Simulation summary

We ran r2SCAN on Be3SiAs2Se2 [Pmc21] and found that its ΔH_f is -0.60 eV/atom.

When Mn₂TiO₆ [C2/m, monoclinic] is calculated with HSE06, on the structure from r2SCAN, the electronic part of the relative permittivity (ε_el) is 6.65.

When PtSi₂ [Cmce, orthorhombic] is calculated with r2SCAN, the ΔH_f is -0.40 eV/atom.

When CuSe [P3̄m1, trigonal] is calculated with r2SCAN, the modulus of rigidity is 23 GPa and the E-modulus is 64 GPa.

When SnS [P2₁3, cubic] (temperature: 300, bands: hse06, carriers: holes, doping: 19) is calculated with perturbation theory (r2SCAN), the electronic contribution to the dielectric constant as entered in AMSET is 9.5.

We ran HSE06 on K₂Cu₂SeS [P6̄m2, hexagonal] and found that its computed band gap E_g is 1.37 eV.

We ran vdW-DF3-opt2 on Li₂InI₃ [Cmcm, orthorhombic] and found that its net magnetic moment μ is 0.00 μ_B/atom.

When K₂Li₂Ba₄Ag₄Po₃Te₉ [Pmm2, orthorhombic] is calculated with PBEsol, the net magnetic moment μ is 0.00 μ_B/atom.

When PbSnS₂ [P2₁/c, monoclinic] (temperature: 300) is calculated with r2SCAN+rVV10, the lattice thermal conductivity along the c axis at 300 K (BTE, r2SCAN) is 1.61 W m-1 K-1. In the lab, PbSnS2 (alloy, Pnma) shows a thermal conductivity of 0.4 W/(m K) (95% dense, 295 K, laser flash).

When the CaPb₅ (202̄1) surface [P3̄m1, trigonal] is calculated with r2SCAN, the work function φ is 3.68 eV.

When YBi₂AlO₆ [R3, rhombohedral] is calculated with r2SCAN, the modulus of rigidity is 26 GPa and the E-modulus is 70 GPa.

When Ni2O3H2Cl [Pnma] (temperature: 300) is calculated with Boltzmann equation in PET-OMat, on a structure that the potential relaxed and DFT didn't, the off-diagonal share of the lattice thermal conductivity at 300 K in an MLIP-based BTE calculation is 10.23 %, the τ_4ph⁻¹/τ_tot⁻¹ for heat-carrying phonons at T = 300 K (machine-learned potential, Boltzmann equation) is 9.5 %, the κ-weighted median phonon MFP (MLIP, BTE, 300 K) is 20.4 nm, the lattice thermal conductivity κ_a at 300 K (Boltzmann transport, ML potential) is 4.27 W m-1 K-1, the lattice thermal conductivity along the b axis at 300 K from the Boltzmann transport equation with a machine-learning potential is 3.59 W m-1 K-1 and the c-axis κ_lat at 300 K from Boltzmann transport with a machine-learned force field is 3.30 W m-1 K-1.

We ran HSE06 on Ge₅Te₃SeS [R3m, rhombohedral] and found that its computed direct gap E_g^dir is 0.93 eV.

When SiTe [C2/m, monoclinic] is calculated with HSE06, the computed band gap E_g is 0.00 eV. In experiments on SiTe (amorphous), the optical gap is 1.24 eV (mobility edge to mobility edge transition, pump-probe reflectivity).

When Y2Zr2O7 [Fd-3m] is calculated with DD-r2SCANH with spin-orbit coupling, the energy by which the lowest direct gap exceeds the band gap with the DD-r2SCANH functional is 0.02 eV.

When Magnéli phase Ti₅O₉ is calculated with r2SCANh, the computed direct gap E_g^dir is 0.93 eV, the crystal density is 4.32 g/cm3 and the ΔE vs. competing phases is 0 meV per atom. Experiment gives Ti5O9 (P-1) a density of 4.31 g/cm³ (triclinic, X-ray density).